Simulation summary

optB88-vdW run on full-Heusler CrCo2Si(110) surface, slab thickness = 3.9 Å finished: vacuum work function = 4.56 eV
GGA-PBE run on rutile VO2 (P42/mnm), (100) surface, 4.5 Å film finished: vacuum work function = 5.33 eV [experiment: VO2 (P21/c): work function = 4.81 eV]
GGA-PBE run on Co2GeSi (P21), (100) surface, 8.9 Å film finished: vacuum work function = 4.49 eV
GGA-PBEsol run on bcc Fe(001) surface (Im-3m), slab thickness = 8.5 Å finished: vacuum work function = 4.00 eV [experiment: work function = 4.68 eV (bcc, single crystal, (001) face)]
r²SCAN run on C, free-standing 2D crystal finished: vacuum work function = 4.28 eV
LDA run on MnP, (100)-oriented slab, thickness t ≈ 8 Å finished: vacuum work function = 4.94 eV
r²SCAN run on Nb2WMo2(0001) surface (R-3m), slab thickness = 9.2 Å finished: vacuum work function = 3.88 eV
PW91 run on MgBC(11-20) surface (P-6m2), slab thickness = 10.0 Å finished: vacuum work function = 3.41 eV
revPBE run on L10 TiGa (P4/mmm), (110) surface, 15.7 Å film finished: vacuum work function = 3.66 eV
GGA-PBEsol run on TaZrCN(110) surface (P4/mmm), slab thickness = 4.5 Å finished: vacuum work function = 2.92 eV
GGA-PBEsol run on NbWS4, free-standing 2D crystal finished: vacuum work function = 5.97 eV
GGA-PBE run on CoAl, (110)-oriented slab, thickness t ≈ 8 Å finished: vacuum work function = 4.80 eV
GGA-PBEsol run on α-Rh2O3(0001) surface, slab thickness = 4.7 Å finished: vacuum work function = 5.31 eV
GGA-PBEsol run on HfSi4C5(100) surface (I-4), slab thickness = 3.5 Å finished: vacuum work function = 4.42 eV
GGA-PBEsol run on HfZrTiN3(11-20) surface (P3m1), slab thickness = 4.7 Å finished: vacuum work function = 3.30 eV
PW91 run on face-centered cubic Rh(111) surface, slab thickness = 4.4 Å finished: vacuum work function = 5.20 eV [experiment: work function = 5.46 eV (single crystal, (111) face, recommended value from a review of measurements)]
PBE+D3 run on MgPb2(11-20) surface (P-6m2), slab thickness = 3.5 Å finished: vacuum work function = 3.96 eV
GGA-PBEsol run on NaSnS2(11-20) surface (R-3m), slab thickness = 3.8 Å finished: vacuum work function = 4.34 eV
GGA-PBE run on FeCoB2(010) surface (Pmc21), slab thickness = 3.9 Å finished: vacuum work function = 4.57 eV
r2SCAN+rVV10 run on VMoN2(10-10) surface (P-3m1), slab thickness = 9.6 Å finished: vacuum work function = 4.40 eV
GGA-PBEsol run on W3Mo2(010) surface (Fmmm), slab thickness = 9.0 Å finished: vacuum work function = 4.51 eV
GGA-PBE run on CoSn2 (I4/mcm), (101) surface, 10.2 Å film finished: vacuum work function = 4.29 eV
r2SCAN+D3(BJ) run on HfZrCN(100) surface (Pmn21), slab thickness = 6.4 Å finished: vacuum work function = 3.65 eV
GGA-PBE run on fcc Ni(001) surface, slab thickness = 10.4 Å finished: vacuum work function = 4.94 eV [experiment: work function = 5.22 eV ((001) face)]
r²SCAN run on LaFeSi(100) surface (P4/nmm), slab thickness = 12.1 Å (remark: doubtful) finished: vacuum work function = 3.10 eV [experiment: LaFeSi (P4/nmm): work function = 3.2 eV (powder)]
PW91 run on Co2ZrSi2(100) surface (I4/mmm), slab thickness = 5.6 Å finished: vacuum work function = 4.50 eV
LDA run on CuAl2-type Zr2Fe(101) surface, slab thickness = 4.2 Å finished: vacuum work function = 3.80 eV
GGA-PBE run on MoRu(11-20) surface (P-6m2), slab thickness = 9.7 Å finished: vacuum work function = 4.25 eV
GGA-PBE run on NiCu5(110) surface (P4/mmm), slab thickness = 3.6 Å finished: vacuum work function = 4.83 eV
GGA-PBE run on PbCdTe2 (Pmn21), (100) surface, 6.8 Å film finished: vacuum work function = 4.78 eV
GGA-PBE run on MnNi2, (110) film, about 8 Å thick finished: vacuum work function = 4.43 eV
GGA-PBE run on NbVP2(010) surface (Imm2), slab thickness = 9.9 Å finished: vacuum work function = 4.66 eV